Computed values

Task: estimate the HSE06 result for CsMnP in P4/nmm.
Answer: calculated least direct gap 1.55 eV

Task: estimate the GW (G₀W₀@r2SCAN) result for Cs2Li3GaO4 in Ibam.
Answer: calculated least direct gap 6.63 eV, quasiparticle weight at valence top 0.78, quasiparticle weight at conduction bottom 0.84, calculated band gap with spin-orbit coupling 6.62 eV and calculated least direct gap with spin-orbit coupling 6.62 eV

Task: estimate the HSE06 result for FrHoCdSe3 in Cmcm (remark: 4f levels left out).
Answer: calculated least direct gap 2.97 eV, calculated band gap with spin-orbit coupling 2.84 eV and calculated least direct gap with spin-orbit coupling 2.84 eV

Q: What does HSE06 give for Li5NAt2 in Immm?
A: The calculated least direct gap is 2.90 eV, the calculated band gap with spin-orbit coupling is 2.49 eV and the calculated least direct gap with spin-orbit coupling is 2.49 eV.

Task: estimate the HSE06 result for LaAgZnF6 in P42nm.
Answer: calculated least direct gap 4.78 eV and calculated band gap with spin-orbit coupling 4.59 eV

Task: estimate the HSE06 result for Y2OTe2 in Ibam.
Answer: calculated least direct gap 1.52 eV, calculated band gap with spin-orbit coupling 0.36 eV and calculated least direct gap with spin-orbit coupling 1.44 eV

Q: What does HSE06 give for ordered CsK0.5Li0.5Te in Ibam?
A: The calculated least direct gap is 3.05 eV, the calculated band gap with spin-orbit coupling is 2.72 eV and the calculated least direct gap with spin-orbit coupling is 2.81 eV.

Task: estimate the HSE06 result for Li2BiPuS4 in P2/m.
Answer: calculated least direct gap 2.23 eV

Q: What does HSE06 give for CsRbNiCl4 in P21/m?
A: The calculated least direct gap is 3.91 eV.

Q: What does HSE06 give for C15H17N5S2 in P-1?
A: The calculated least direct gap is 2.96 eV and the calculated band gap with spin-orbit coupling is 2.93 eV.

Task: estimate the HSE06 result for RhS2O6F2 in P-1.
Answer: calculated least direct gap 3.45 eV

Task: estimate the HSE06 result for ordered Cs0.5Rb1.5HgPb in Pm.
Answer: calculated least direct gap 0.58 eV, calculated band gap with spin-orbit coupling 0.51 eV and calculated least direct gap with spin-orbit coupling 0.64 eV

Q: What does HSE06 give for Yb(CH3ON)2(HCO2)3 in C2?
A: The calculated least direct gap is 4.45 eV.

Q: What does HSE06 give for Ba2RuOsO6 in R-3m?
A: The calculated least direct gap is 1.08 eV.

Q: What does GW (G₀W₀@r2SCAN) give for Ga2SiTe in I-42d?
A: The calculated least direct gap is 1.68 eV, the quasiparticle weight at valence top is 0.77, the quasiparticle weight at conduction bottom is 0.78, the calculated band gap with spin-orbit coupling is 1.43 eV and the calculated least direct gap with spin-orbit coupling is 1.54 eV.

Q: What does HSE06 give for Pb2Cu(BO3)2 in P21/c?
A: The calculated least direct gap is 3.57 eV and the calculated band gap with spin-orbit coupling is 3.56 eV.

Q: What does HSE06 give for LiAlAs2O7 in C2?
A: The calculated least direct gap is 5.66 eV and the calculated band gap with spin-orbit coupling is 5.58 eV.

As measured, Sr2NiTeO6 (C2/m) has an optical gap of 3.97 eV (at room temperature, by diffuse reflectance, on a powder) and a band gap of 3.97 eV (powder, diffuse reflectance).
Q: What does HSE06 give for Sr2NiTeO6 in P21/c?
A: The calculated least direct gap is 3.83 eV and the calculated band gap with spin-orbit coupling is 3.83 eV.

Q: What does HSE06 give for MnV2Se2S2 in C2/m?
A: The calculated least direct gap is 1.49 eV.

Q: What does HSE06 give for PbGa2Br8 in C2/m?
A: The calculated least direct gap is 4.35 eV, the calculated band gap with spin-orbit coupling is 3.68 eV and the calculated least direct gap with spin-orbit coupling is 3.91 eV.

Q: What does HSE06 give for Cu4PbP10 in R3m?
A: The calculated least direct gap is 1.61 eV, the calculated band gap with spin-orbit coupling is 0.99 eV and the calculated least direct gap with spin-orbit coupling is 1.57 eV.

Q: What does GW (G₀W₀@r2SCAN) give for Ba3NiTa2O9 in P-3m1?
A: The calculated least direct gap is 4.64 eV, the quasiparticle weight at valence top is 0.70 and the quasiparticle weight at conduction bottom is 0.80.

Task: estimate the HSE06 result for yttrium francisite (YCu3O2(SeO3)2Cl).
Answer: calculated least direct gap 3.52 eV

Task: estimate the HSE06 result for CsAgCu2Br4 in I222.
Answer: calculated least direct gap 3.91 eV and calculated band gap with spin-orbit coupling 3.32 eV